First-principles data

According to HSE06 hybrid DFT, Cu2Sc2STe3 (C2) has an enthalpy of formation of -1.04 eV atom⁻¹. At the DFT (PBEsol) level, ordered AlP$_{0.25}$As$_{0.25}$Sb$_{0.5}$ (Amm2) shows a lowest optical phonon frequency at Γ (imaginary shown as negative) of 50.18 cm^-1. According to TASK, ordered Sn$_{0.25}$Ge$_{0.25}$Si$_{0.5}$O$_{2}$ (Immm) has a computed min. direct gap of 4.312 eV. According to PET-OMat-S (machine-learned potential), YTi2Fe3 (P4/mmm) has a bulk elastic modulus of 136 GPa. At the DFT (PBEsol) level, Rh3In (Pm-3m) (on the lattice of Pt3In) shows a bulk resistivity at room temperature of 38.2 μΩ cm. According to DFT (PBEsol), Sr$_{2}$BN$_{2}$I (R-3m) has a lowest optical phonon frequency at Γ (imaginary shown as negative) of 50.69 cm^-1, a mean phonon thermal conductivity κ$_{ph}$ at a temperature of 300 K of 4.112 W/(m·K), an in-plane (⊥ c) lattice thermal conductivity at 300 K of 5.122 W/(m·K), a κ$_{L}$,c(300 K) of 2.090 W/(m·K), a κ$_{l}$,avg (300 K, no isotope scattering) of 4.130 W/(m·K) and a ⟨ε$_{∞}$⟩ of 4.036. At the HSE12s level, InAl3N2As2 (P3m1) (+2.4% shear strain between [1-100] and [11-20]) shows a computed E$_{gap}$ of 0.00 eV. At the BEEF-vdW level, Ti$_{2}$PtLiIn$_{2}$ (P-6m2) shows an average volume per atom of 17.9 Å^3/atom. At the r2SCAN meta-GGA level, B$_{5}$P$_{3}$AsSb (R3m) (+5.4% shear strain between [1-100] and [0001]) (remark: without LO-TO splitting) shows a top zone-centre optical mode of 804 cm^-1. At the r2SCAN meta-GGA level, SrLaZn$_{2}$Si$_{2}$ (P-3m1) shows a computed E$_{gap}$ of 0.00 eV. At the r2SCAN meta-GGA level, RuCu$_{8}$ (I4/mmm) (at 12 GPa) shows a volumetric change of -5.708 %. At the HSE06 hybrid DFT level, chalcopyrite silver gallium sulfide (+2.4% uniaxial strain along [110]) shows a computed E$_{gap}$ of 2.23 eV. Measurements on unstrained AgGaS2 (I-42d) find a band gap of 2.62 eV (298 K). At the HSE06 hybrid DFT level, La$_{2}$Ni$_{3}$Sn (P-6m2) (remark: doubtful: it includes the strain energy of another functional's geometry) shows an enthalpy of formation of -0.41 eV atom⁻¹. According to PET-MAD-S 1.6 (machine-learned potential), NbSiC (P4/nmm) has an average volume per atom of 12.0 Å^3/atom. According to PET-OMat-S+D3(BJ) (machine-learned potential), rhombohedral Bi2Te3 (R-3m) (-2.4% uniaxial strain along [1-100]) has a lowest optical phonon frequency at Γ (imaginary shown as negative) of 36.70 cm^-1. According to optB86b-vdW, D022 NbPd3 (I4/mmm) has an average volume per atom of 15.2 Å^3/atom. When NbPd3 (I4/mmm) is measured, the volume is 14.90 Å³/atom (diffraction). According to HSE06 hybrid DFT, ordered In$_{0.5}$Al$_{0.25}$Ga$_{0.25}$As$_{0.5}$Sb$_{0.5}$ (Pm) (remark: doubtful) has a reciprocal of the direction-averaged inverse hole effective mass of 0.102 m_0. According to HSE06 hybrid DFT, HfFeNiSi$_{2}$ (I-4m2) has a bulk elastic modulus of 202 GPa. According to OFR2, ZrTaGaC (P-3m1) has a computed E$_{gap}$ of 0.00 eV. At the r2SCAN meta-GGA level, pyrite-type zinc peroxide (+3% biaxial strain in the (001) plane, other dimensions held) (remark: without LO-TO splitting) shows a top zone-centre optical mode of 852 cm^-1. At the HSE06 hybrid DFT level, silver aluminum telluride (AgAlTe$_{2}$) (R-3m) (on the lattice of InAlTe2) shows a DOS near E$_{F}$ (about ±0.2 eV) of 0.212 states/eV per atom and a ⟨v$_{F}$⟩ of 4.316 10⁵ m/s. At the HSE06+D3(BJ) level, Sn3S5Se (P31m) (+1.5% biaxial strain in the (0001) plane, other dimensions held) shows a computed min. direct gap of 2.239 eV, a strain energy of 5.362 meV/atom and an average in-plane stress (tensile positive) of 2.493 GPa. According to OFR2, TaNi$_{2}$ (Fd-3m) has an enthalpy of formation of -0.24 eV atom⁻¹. At the DFT (PBEsol) level, CaTaN$_{2}$ (R-3m) shows a lattice parameter along the a axis of 3.143 Å, a unit-cell parameter c of 16.54 Å, a density of 8.766 g/cm³ and an average nearest-neighbor distance of 2.224 Å. According to DFT (PBEsol), TaTiPd$_{2}$ (P4mm) has a bulk elastic modulus of 193 GPa. According to CHGNet 0.3.0 (machine-learned potential), AlBNP (Pmm2) (-3% biaxial strain in the (010) plane, other dimensions held) (remark: doubtful: it relaxed to a cell whose proportions differ from the given one's by over 8%) has a strain energy of 16.85 meV/atom and an average in-plane stress (tensile positive) of -8.165 GPa. At the HSE06 hybrid DFT level, ordered Mg$_{0.5}$Zn$_{0.5}$KH$_{2}$F (I4/mmm) shows an average volume per atom of 12.8 Å^3/atom. According to r2SCAN meta-GGA, Sb3Al2P3As2 (Imm2) (remark: without LO-TO splitting) has a top zone-centre optical mode of 422 cm^-1. At the HSE06 hybrid DFT level, ordered Nb$_{0.5}$Ta$_{0.5}$B (Pmc2$_{1}$) shows an average volume per atom of 11.2 Å^3/atom. According to r2SCAN meta-GGA, TiCu$_{2}$Sn (P4/mmm) (on the lattice of TiCu2Ge) has a phonon contribution to the basal-plane electrical resistivity at 300 K of 15.77 μΩ cm, a c-axis electron-phonon resistivity at 300 K of 26.61 μΩ cm, an electron-phonon coupling constant λ of 0.347 and a mean free path of electrons at 300 K of 7.350 nm. At the r2SCAN meta-GGA level, Sr$_{3}$Y$_{4}$O$_{9}$ (R3) shows an enthalpy of formation of -3.49 eV atom⁻¹. At the r2SCAN meta-GGA level, YBi$_{3}$O$_{4}$Se$_{2}$ (Amm2) shows a computed E$_{gap}$ of 1.83 eV.